Computed values

Formula, Space group, System, Theory, Remark, Result, experimental value
orthorhombic ordered Zr0.5Ti0.5PtSi, "Pmc21, no. 26", "(010) facet, 7.4 Å film", v2-sregTM, -, DOS within ~0.2 eV of E_F 0.835 states/eV per atom, -
monoclinic VMoSe4, "Pm, no. 6", "2D sheet, 2 layers", r2SCAN+D3(BJ), -, DOS within ~0.2 eV of E_F 0.596 states/eV per atom, -
Y6Al2C, Fm-3m, -, hybrid DFT (HSE06), -, DOS within ~0.2 eV of E_F 0.610 states/eV per atom, -
Mg2IrZn2, C2/c, "(001) surface, 13.2 Å film", hybrid DFT (HSE06), -, DOS within ~0.2 eV of E_F 0.180 states/eV per atom, -
tetragonal PdRhLaP2, "P4/nmm, no. 129", "(100) facet, 8.4 Å film", rVV10, -, DOS within ~0.2 eV of E_F 0.621 states/eV per atom, -
orthorhombic RuTa2Sc, "Immm, no. 71", -, DFT-LDA, -, DOS within ~0.2 eV of E_F 0.762 states/eV per atom; average Fermi velocity 3.882 10⁵ m/s, -
orthorhombic Al5Rh6Mn, "Cmmm, no. 65", "(010) facet, 18.9 Å film", hybrid DFT (HSE06), -, DOS within ~0.2 eV of E_F 0.170 states/eV per atom; spin polarization near the Fermi level -2.60 %; largest atomic spin magnetic moment 4.261 μ_B, -
orthorhombic FeZr2Sc, "Pnma, no. 62", "(100) facet, 9.4 Å film", hybrid DFT (HSE06), -, DOS within ~0.2 eV of E_F 0.734 states/eV per atom, -
tetragonal FeRuSrGe2, "I-4m2, no. 119", "(100) facet, 4.1 Å film", DFT (r2SCAN), -, DOS within ~0.2 eV of E_F 0.447 states/eV per atom; spin polarization near the Fermi level 8.84 %; largest atomic spin magnetic moment 2.893 μ_B, -
tetragonal RhHf5Sb2, "I4/mcm, no. 140", "(101) facet, 12.2 Å film", DFT (PBEsol), -, DOS within ~0.2 eV of E_F 1.004 states/eV per atom, -
Sr2Ga2Ge, C2/m, "(001) surface, 10.5 Å film", DFT (r2SCAN), -, DOS within ~0.2 eV of E_F 0.404 states/eV per atom, -
Fe4Pd4Ni, I4/mmm, "(100) surface, 8.0 Å film", DFT (PBEsol), -, DOS within ~0.2 eV of E_F 0.973 states/eV per atom; spin polarization near the Fermi level -68.21 %; largest atomic spin magnetic moment 2.931 μ_B, -
RhY2Si2, -, "(100)-oriented film, about 13 Å thick (on the ordered crystal's own axes), with Lu for the outermost Y", N12, -, DOS within ~0.2 eV of E_F 0.639 states/eV per atom, -
Nb2In5, -, "(100) film, about 10 Å thick, with Ga for the outermost In", DFT (r2SCAN), -, DOS within ~0.2 eV of E_F 0.709 states/eV per atom, -
monoclinic Ga5Mg, "C2/m, no. 12", -, DFT-LDA, -, DOS within ~0.2 eV of E_F 0.350 states/eV per atom, -
monoclinic RuTiZr2N4, "P21/m, no. 11", "(100) facet, 10.2 Å film", hybrid DFT (HSE06), -, DOS within ~0.2 eV of E_F 0.200 states/eV per atom, -
monoclinic Al4CuPt, "C2/m, no. 12", "(001) facet, 21.1 Å film", SG4, -, DOS within ~0.2 eV of E_F 0.368 states/eV per atom, -
Zr3PtCu2Al3, P-62m, "(10-10) surface, 22.7 Å film", hybrid DFT (HSE06), -, DOS within ~0.2 eV of E_F 0.361 states/eV per atom, -
tetragonal AgBa2O4, "I4/mmm, no. 139", "(100) facet, 10.3 Å film", DFT (PBEsol), -, DOS within ~0.2 eV of E_F 0.823 states/eV per atom, -
cubic CmPd3, "Pm-3m, no. 221", "(111) facet, 4.7 Å film", r2SCAN+SOC, not the ground state, DOS within ~0.2 eV of E_F 0.398 states/eV per atom; largest atomic spin magnetic moment 6.599 μ_B; largest orbital moment magnitude on any atom 0.184 μ_B, -
tetragonal RuDyAsO, "P4/nmm, no. 129", -, DFT (PBEsol), -, DOS within ~0.2 eV of E_F 2.036 states/eV per atom; spin polarization near the Fermi level -87.58 %; largest atomic spin magnetic moment 4.737 μ_B, "RuDyAsO (Pmmn): ordered moment = 7.6 μB (for Dy, give or take 0.1, at 1.5 K, by neutron diffraction, on a polycrystal)"
tetragonal Mn2YbGe2, "I4/mmm, no. 139", -, DFT (r2SCAN), 4f moments left out, DOS within ~0.2 eV of E_F 0.448 states/eV per atom; spin polarization near the Fermi level -35.52 %; largest atomic spin magnetic moment 2.649 μ_B, "ordered moment = 3.03 μB (for Mn, at 10 K, by neutron diffraction, on a powder)"
rhombohedral CoFe6, "R-3m, no. 166", "(0001) facet, 5.7 Å film", DFT (r2SCAN), -, DOS within ~0.2 eV of E_F 0.837 states/eV per atom; spin polarization near the Fermi level -53.36 %; largest atomic spin magnetic moment 3.069 μ_B, -
tetragonal W2V, "I4/mmm, no. 139", "(001) facet, 18.5 Å film", DFT-LDA, -, DOS within ~0.2 eV of E_F 0.942 states/eV per atom, -